{"compound": "NaLiV2O6", "space_group": "C2/c", "method": "r2SCAN meta-GGA", "remark": "without LO-TO splitting", "highest phonon wavenumber at q = 0 (without LO–TO splitting) [1/cm]": 988}
{"compound": "CsTaTeO6", "space_group": "P312", "method": "r2SCAN meta-GGA", "formation energy from the elements [eV per atom]": -2.1}
{"compound": "Bi4AlB11S24", "space_group": "P1", "method": "HSE06 hybrid DFT", "calculated min. direct gap [eV]": 3.02, "calculated band gap including spin-orbit coupling [eV]": 2.51}
{"compound": "Na5SnSb4", "space_group": "Cmmm", "method": "r2SCAN+rVV10", "total magnetic moment per atom [μB/atom]": 0.0}
{"compound": "Cs2HfF6", "space_group": "P-3m1", "method": "HSE06 hybrid DFT", "calculated band gap Eg [eV]": 9.6}
{"compound": "Na4TiS4", "space_group": "I-42m", "method": "HSE06 hybrid DFT", "calculated min. direct gap [eV]": 3.68, "crystal density [g/cc]": 1.77, "E_compound − E_competing phases [meV/atom]": 49}
{"compound": "KBa(N3)2F", "space_group": "I4/mcm", "method": "r2SCAN+rVV10", "total magnetic moment per atom [μB/atom]": 0.0}
{"compound": "β-GaSe", "method": "r2SCAN+D4", "volume per atom [Å3/atom]": 25, "experiment": "volume 24.13 Å³/atom (diffraction)"}
{"compound": "RbNaSiO3", "space_group": "Pc", "method": "DFT (PBEsol)", "crystal density [g/cc]": 3.38}
{"compound": "Zr2CTe", "space_group": "P63/mmc", "method": "DFT (PBEsol)", "electron-phonon resistivity at 300 K [μΩ-cm]": 15}
{"compound": "RbAgHfTe3", "space_group": "P21/m", "method": "HSE06 hybrid DFT", "calculated min. direct gap [eV]": 0.77}
{"compound": "LiTi3P4", "space_group": "C2/m", "method": "r2SCAN meta-GGA", "formation energy from the elements [eV per atom]": -1.1}
{"compound": "CaPtGa", "space_group": "Pnma", "method": "r2SCAN, from the optical spectrum", "Drude plasma frequency [eV]": 4.37}
{"compound": "BaHoNi2O5", "space_group": "P4/mmm", "method": "r2SCAN meta-GGA", "remark": "4f levels left out", "calculated band gap Eg [eV]": 0.0}
{"compound": "LiIn", "space_group": "Pm-3m", "method": "isotropic Eliashberg theory in PBEsol", "superconducting transition temperature from isotropic Eliashberg theory [K]": 1.8}
{"compound": "K2TiGeSe4", "space_group": "Fddd", "method": "r2SCAN+rVV10", "E_compound − E_competing phases [meV/atom]": 107}
{"compound": "cubic antiperovskite Ba3BiN", "method": "HSE06 hybrid DFT", "calculated min. direct gap [eV]": 0.51}
{"compound": "As8O11", "space_group": "P1", "method": "r2SCAN meta-GGA", "calculated band gap Eg [eV]": 2.6}
{"compound": "CaAu2", "space_group": "P6/mmm", "method": "r2SCAN+rVV10", "fraction of incident solar radiation absorbed by a flat surface [%]": 38, "−Re(ε)/Im(ε) at a wavelength of 633 nm": 0.60, "optical reflectivity at a wavelength of 633 nm [%]": 51}
{"compound": "LiMnSe2", "space_group": "P-6m2", "method": "r2SCAN meta-GGA", "volume per atom [Å3/atom]": 22}
{"compound": "InTaSe2", "space_group": "P-6m2", "method": "HSE06 hybrid DFT", "calculated band gap Eg [eV]": 0.0}
{"compound": "Ge2SeBr2", "space_group": "R-3m", "method": "r2SCAN+rVV10", "crystal density [g/cc]": 4.88, "E_compound − E_competing phases [meV/atom]": 55, "cohesive energy of the solid [eV per atom]": 3.14}
{"compound": "Au3InSb2", "space_group": "Cmcm", "method": "r2SCAN+rVV10, for the best-conducting or the mean polarisation", "energy of the first plasmon for the polarisation of highest conductivity or averaged over polarisations [eV]": 12.37}
{"compound": "Th3PtCd5", "space_group": "P-62m", "method": "r2SCAN meta-GGA", "volume per atom [Å3/atom]": 25}